First-principles data

zinc aluminate spinel, +1.6% uniaxial strain along [001]; PET-OMat-S (machine-learned potential); directionally averaged lattice thermal conductivity κL at 300 K 20.99 W m⁻¹ K⁻¹; basal-plane (⊥ c) lattice thermal conductivity at T = 300 K 21.28 W m⁻¹ K⁻¹; phonon thermal conductivity along the c-axis at 300 K 20.41 W m⁻¹ K⁻¹; orientation-averaged phonon thermal conductivity at 300 K for isotopically pure material 21.54 W m⁻¹ K⁻¹; vs experimental value: unstrained ZnAl2O4 (Fd-3m): thermal conductivity = 27.3 W/(m K) (ceramic, 97.0% dense, xenon flash)
rock-salt strontium sulfide, at 4 GPa; PET-OMat-S (machine-learned potential); directionally averaged lattice thermal conductivity κL at 300 K 17.53 W m⁻¹ K⁻¹; orientation-averaged phonon thermal conductivity at 300 K for isotopically pure material 17.74 W m⁻¹ K⁻¹
BGaP2 (P3m1, trigonal), +1.2% biaxial strain in the (0001) plane; PET-OMat-S (machine-learned potential); directionally averaged lattice thermal conductivity κL at 300 K 36.72 W m⁻¹ K⁻¹; basal-plane (⊥ c) lattice thermal conductivity at T = 300 K 37.26 W m⁻¹ K⁻¹; phonon thermal conductivity along the c-axis at 300 K 35.63 W m⁻¹ K⁻¹; orientation-averaged phonon thermal conductivity at 300 K for isotopically pure material 38.67 W m⁻¹ K⁻¹
TiSiO4 (titanium orthosilicate) (I-4m2, tetragonal), +1.2% uniaxial strain along [110]; PET-OMat-S (machine-learned potential); directionally averaged lattice thermal conductivity κL at 300 K 15.82 W m⁻¹ K⁻¹; basal-plane (⊥ c) lattice thermal conductivity at T = 300 K 15.14 W m⁻¹ K⁻¹; phonon thermal conductivity along the c-axis at 300 K 17.20 W m⁻¹ K⁻¹; orientation-averaged phonon thermal conductivity at 300 K for isotopically pure material 15.91 W m⁻¹ K⁻¹
antifluorite Li2Te (Fm-3m); PET-OMAD-S+D3(BJ) (machine-learned potential); directionally averaged lattice thermal conductivity κL at 300 K 9.871 W m⁻¹ K⁻¹; orientation-averaged phonon thermal conductivity at 300 K for isotopically pure material 10.65 W m⁻¹ K⁻¹
zinc-blende boron nitride; GGA-PBEsol; directionally averaged lattice thermal conductivity κL at 300 K 887.9 W m⁻¹ K⁻¹; orientation-averaged phonon thermal conductivity at 300 K for isotopically pure material 1866 W m⁻¹ K⁻¹; vs experimental value: thermal conductivity = 760 W/(m K) (300 K)
zinc-blende aluminum phosphide (F-43m, cubic); GGA-PBEsol; directionally averaged lattice thermal conductivity κL at 300 K 86.43 W m⁻¹ K⁻¹; orientation-averaged phonon thermal conductivity at 300 K for isotopically pure material 86.43 W m⁻¹ K⁻¹; vs experimental value: thermal conductivity = 0.9 W/(cm K) (300 K)
ordered Mg0.5Zn0.5O (P4/mmm, tetragonal), +0.8% biaxial strain in the (110) plane; PET-MAD-S 1.6 (machine-learned potential); directionally averaged lattice thermal conductivity κL at 300 K 15.38 W m⁻¹ K⁻¹; basal-plane (⊥ c) lattice thermal conductivity at T = 300 K 16.85 W m⁻¹ K⁻¹; phonon thermal conductivity along the c-axis at 300 K 12.44 W m⁻¹ K⁻¹; orientation-averaged phonon thermal conductivity at 300 K for isotopically pure material 15.75 W m⁻¹ K⁻¹
zinc-blende cadmium telluride (F-43m, cubic), -2% uniaxial strain along [111]; PET-OMat-S+D3(BJ) (machine-learned potential); directionally averaged lattice thermal conductivity κL at 300 K 4.583 W m⁻¹ K⁻¹; basal-plane (⊥ c) lattice thermal conductivity at T = 300 K 4.690 W m⁻¹ K⁻¹; phonon thermal conductivity along the c-axis at 300 K 4.368 W m⁻¹ K⁻¹; orientation-averaged phonon thermal conductivity at 300 K for isotopically pure material 4.671 W m⁻¹ K⁻¹; vs experimental value: unstrained CdTe (F-43m): thermal conductivity = 8 W/(m K) (295 K); unstrained CdTe (cubic, F-43m): thermal conductivity = 6.3 W/(m K) (300 K); unstrained CdTe (sphalerite, F-43m): thermal conductivity = 5.85 W/(m K) (300 K)
AsKZn (P6_3/mmc, hexagonal), +1.5% uniaxial strain along [0001]; PET-OMat-S (machine-learned potential); directionally averaged lattice thermal conductivity κL at 300 K 3.076 W m⁻¹ K⁻¹; basal-plane (⊥ c) lattice thermal conductivity at T = 300 K 4.025 W m⁻¹ K⁻¹; phonon thermal conductivity along the c-axis at 300 K 1.178 W m⁻¹ K⁻¹; orientation-averaged phonon thermal conductivity at 300 K for isotopically pure material 3.121 W m⁻¹ K⁻¹
wurtzite gallium phosphide; PET-MAD-S 1.6+D3(BJ) (machine-learned potential); directionally averaged lattice thermal conductivity κL at 300 K 107.9 W m⁻¹ K⁻¹; basal-plane (⊥ c) lattice thermal conductivity at T = 300 K 110.4 W m⁻¹ K⁻¹; phonon thermal conductivity along the c-axis at 300 K 102.8 W m⁻¹ K⁻¹; orientation-averaged phonon thermal conductivity at 300 K for isotopically pure material 118.2 W m⁻¹ K⁻¹; vs experimental value: GaP (F-43m): thermal conductivity = 0.8 W/(cm K), thermal conductivity = 110 W/(m K) (298 K, undoped); GaP (cubic, F-43m): thermal conductivity = 0.77 W/(cm K), or 77 W/(m K) (300 K)
CdZnS2 (P63mc); PET-OMat-S (machine-learned potential); directionally averaged lattice thermal conductivity κL at 300 K 8.998 W m⁻¹ K⁻¹; basal-plane (⊥ c) lattice thermal conductivity at T = 300 K 8.812 W m⁻¹ K⁻¹; phonon thermal conductivity along the c-axis at 300 K 9.369 W m⁻¹ K⁻¹; orientation-averaged phonon thermal conductivity at 300 K for isotopically pure material 9.399 W m⁻¹ K⁻¹
layered lithium cobalt oxide, -1% biaxial strain in the (10-10) plane; PET-OMAD-S+D3(BJ) (machine-learned potential); directionally averaged lattice thermal conductivity κL at 300 K 36.58 W m⁻¹ K⁻¹; basal-plane (⊥ c) lattice thermal conductivity at T = 300 K 49.85 W m⁻¹ K⁻¹; phonon thermal conductivity along the c-axis at 300 K 10.04 W m⁻¹ K⁻¹; orientation-averaged phonon thermal conductivity at 300 K for isotopically pure material 37.55 W m⁻¹ K⁻¹; vs experimental value: unstrained LiCoO2 (R-3m): thermal conductivity = 4 W/(m K) (polycrystal, 280 K, steady-state)
zinc-blende ZnS (F-43m, cubic); GGA-PBEsol; directionally averaged lattice thermal conductivity κL at 300 K 44.78 W m⁻¹ K⁻¹; orientation-averaged phonon thermal conductivity at 300 K for isotopically pure material 52.00 W m⁻¹ K⁻¹; vs experimental value: thermal conductivity = 26.6 W/(m K) (sphalerite)
ordered AlP0.5As0.5 (P3m1, trigonal), +1.2% biaxial strain in the (11-20) plane; PET-OMat-S+D3(BJ) (machine-learned potential); directionally averaged lattice thermal conductivity κL at 300 K 46.55 W m⁻¹ K⁻¹; basal-plane (⊥ c) lattice thermal conductivity at T = 300 K 51.38 W m⁻¹ K⁻¹; phonon thermal conductivity along the c-axis at 300 K 36.89 W m⁻¹ K⁻¹; orientation-averaged phonon thermal conductivity at 300 K for isotopically pure material 46.55 W m⁻¹ K⁻¹
rock-salt strontium selenide; PET-OMat-S (machine-learned potential); directionally averaged lattice thermal conductivity κL at 300 K 12.19 W m⁻¹ K⁻¹; orientation-averaged phonon thermal conductivity at 300 K for isotopically pure material 12.90 W m⁻¹ K⁻¹
ringwoodite (magnesium orthosilicate), at 5 GPa; PET-MAD-S 1.6 (machine-learned potential); directionally averaged lattice thermal conductivity κL at 300 K 41.00 W m⁻¹ K⁻¹; orientation-averaged phonon thermal conductivity at 300 K for isotopically pure material 42.46 W m⁻¹ K⁻¹; vs experimental value: Mg2SiO4 (forsterite, Pnma) at ambient pressure: thermal conductivity = 5.1 W/(m K) (average value)
zinc-blende BeSe (F-43m), at 3 GPa; GGA-PBEsol; directionally averaged lattice thermal conductivity κL at 300 K 120.5 W m⁻¹ K⁻¹; orientation-averaged phonon thermal conductivity at 300 K for isotopically pure material 286.3 W m⁻¹ K⁻¹
Na2O (sodium oxide) (Fm-3m, cubic); PET-OMAD-S (machine-learned potential); directionally averaged lattice thermal conductivity κL at 300 K 6.631 W m⁻¹ K⁻¹; orientation-averaged phonon thermal conductivity at 300 K for isotopically pure material 6.632 W m⁻¹ K⁻¹
NaCl-type strontium oxide; GGA-PBEsol; directionally averaged lattice thermal conductivity κL at 300 K 12.43 W m⁻¹ K⁻¹; orientation-averaged phonon thermal conductivity at 300 K for isotopically pure material 12.47 W m⁻¹ K⁻¹; vs experimental value: thermal conductivity = 10 W/(m K) (ceramic, 298 K)
fluorite CdF2 (Fm-3m), at 6 GPa; PET-OMAD-S+D3(BJ) (machine-learned potential); directionally averaged lattice thermal conductivity κL at 300 K 7.581 W m⁻¹ K⁻¹; orientation-averaged phonon thermal conductivity at 300 K for isotopically pure material 7.626 W m⁻¹ K⁻¹; vs experimental value: CdF2 (Fm-3m) at ambient pressure: thermal conductivity = 4.4 W/(m K) (300 K, steady-state longitudinal heat flow)
NiP4Si3 (I-42m, tetragonal), +1% biaxial strain in the (001) plane; PET-MAD-S 1.6+D3(BJ) (machine-learned potential); directionally averaged lattice thermal conductivity κL at 300 K 27.23 W m⁻¹ K⁻¹; basal-plane (⊥ c) lattice thermal conductivity at T = 300 K 28.50 W m⁻¹ K⁻¹; phonon thermal conductivity along the c-axis at 300 K 24.70 W m⁻¹ K⁻¹; orientation-averaged phonon thermal conductivity at 300 K for isotopically pure material 27.99 W m⁻¹ K⁻¹; vs experimental value: unstrained NiP4Si3 (I-42m): thermal conductivity = 10 W/(m K) (polycrystal, 300 K, PPMS thermal transport option)
tetragonal rutile tin dioxide; PET-MAD-S 1.6 (machine-learned potential); directionally averaged lattice thermal conductivity κL at 300 K 42.86 W m⁻¹ K⁻¹; basal-plane (⊥ c) lattice thermal conductivity at T = 300 K 36.07 W m⁻¹ K⁻¹; phonon thermal conductivity along the c-axis at 300 K 56.44 W m⁻¹ K⁻¹; orientation-averaged phonon thermal conductivity at 300 K for isotopically pure material 45.46 W m⁻¹ K⁻¹; vs experimental value: thermal conductivity = 0.29 W/(cm K), or 29 W/(m K), thermal conductivity = 55 W/(m K) (rutile, in the basal plane), thermal conductivity = 51.4 W/(m K) (tetragonal, single crystal, along c, 298 K, laser flash)
ordered Ga0.5Al0.5N (P4/mmm, tetragonal), at 10 GPa; PET-OMat-S (machine-learned potential); directionally averaged lattice thermal conductivity κL at 300 K 32.68 W m⁻¹ K⁻¹; basal-plane (⊥ c) lattice thermal conductivity at T = 300 K 34.72 W m⁻¹ K⁻¹; phonon thermal conductivity along the c-axis at 300 K 28.59 W m⁻¹ K⁻¹; orientation-averaged phonon thermal conductivity at 300 K for isotopically pure material 33.00 W m⁻¹ K⁻¹